{"compound": "Ca3SiSe", "space_group": "#74", "system": "biaxial ε_∥ = -1%, (001) plane", "method": "DFT (r2SCAN)", "frequency of the lowest Γ-point optical mode (negative values denote imaginary frequencies) [cm⁻¹]": -67.94}
{"compound": "zincblende InAs", "measured": "volume = 27.79 Å³/atom (diffraction)", "method": "PBEsol+D3(BJ)", "mean atomic volume [Å³/atom]": 28.0}
{"compound": "C15 CaAl2", "space_group": "#227", "measured": "formation enthalpy = -100 kJ/mol", "method": "DFT (PBE)", "ΔH_f [eV per atom]": -0.32}
{"compound": "PrSc3B4O12", "space_group": "R32", "method": "MACE-MPA-0+D3(BJ) (machine-learned potential)", "single-crystal elastic constant C44 [GPa]": 41.52}
{"compound": "AlB5N4P2", "space_group": "#8", "method": "PBE+D3", "remark": "doubtful", "m_h* (harmonic average over directions) [m_0]": 0.442}
{"compound": "gamma-CuBr", "space_group": "F-43m", "system": "+1.6% uniaxial strain along [110], other dimensions held", "measured": "unstrained CuBr (F-43m): highest zone-centre phonon = 135 cm⁻¹ (77 K, inelastic neutron scattering)", "method": "BLYP", "remark": "without LO-TO splitting", "top zone-centre optical mode [cm⁻¹]": 101}
{"compound": "lead beryllium sulfide (PbBeS2)", "space_group": "#166", "method": "DFT (PBEsol)", "remark": "without LO-TO splitting", "top zone-centre optical mode [cm⁻¹]": 326}
{"compound": "NiAs-type NbS", "method": "PET-OMAD-S (machine-learned potential)", "remark": "doubtful: it relaxed to a cell whose proportions differ from the given one's by over 8%", "G_Hill [GPa]": 75.32, "Hill Young's modulus E_H [GPa]": 198.1, "single-crystal elastic constant C11 [GPa]": 282.0, "single-crystal elastic constant C12 [GPa]": 109.8, "single-crystal elastic constant C13 [GPa]": 133.5, "single-crystal elastic constant C33 [GPa]": 292.9}
{"compound": "face-centered cubic Pt", "measured": "shear modulus = 61 GPa (polycrystal, 291 K, pure, cast), Young's modulus = 170 GPa (fcc), C11 = 347 GPa (cubic, single crystal, 298 K), C12 = 250 GPa (single crystal)", "method": "DFT (PBE)", "DOS near E_F (about ±0.2 eV) [states/eV per atom]": 1.908, "average v_F [10⁵ m/s]": 4.034, "G_Hill [GPa]": 53.15, "Hill Young's modulus E_H [GPa]": 148.7, "single-crystal elastic constant C11 [GPa]": 301.4, "single-crystal elastic constant C12 [GPa]": 218.3}
{"compound": "Mn-Cu-Ag compound MnCuAg2", "space_group": "#123", "method": "MACE-MPA-0 (machine-learned potential)", "remark": "not the ground state", "mean atomic volume [Å³/atom]": 16.0}
{"compound": "yttrium indium aluminum nitride (YInAl2N4)", "space_group": "#8", "system": "in the unit cell of YInGa2N4", "method": "HSE06@PBE", "computed E_g^dir [eV]": 2.329}
{"compound": "YOCl", "space_group": "#129", "method": "DFT (LDA)", "remark": "without LO-TO splitting", "top zone-centre optical mode [cm⁻¹]": 537}
{"compound": "Cd6SeSTe4", "space_group": "#143", "system": "+2.4% strain along [1-100], no Poisson relaxation", "method": "PBE0@PBE", "computed energy gap [eV]": 1.73}
{"compound": "vanadium oxide (V2O5)", "space_group": "#15", "system": "in the unit cell of Nb2O5", "measured": "unstrained V2O5 (Pmmn): smallest direct gap = 2.3 eV (powder, diffuse reflectance)", "method": "DFT (LDA)", "computed E_g^dir [eV]": 1.309}
{"compound": "cesium thallium titanium chloride (CsTlTiCl6)", "space_group": "#156", "method": "DFT (PBEsol)", "frequency of the lowest Γ-point optical mode (negative values denote imaginary frequencies) [cm⁻¹]": 21.29, "mean high-frequency relative permittivity": 3.947, "direction-averaged n(0)": 1.987}
{"compound": "SnGeS2", "system": "sheet, +1.5% uniaxial strain in its plane, at right angles to a shortest lattice vector", "method": "DFT (PBE)", "electron affinity (EA) [eV]": 3.88}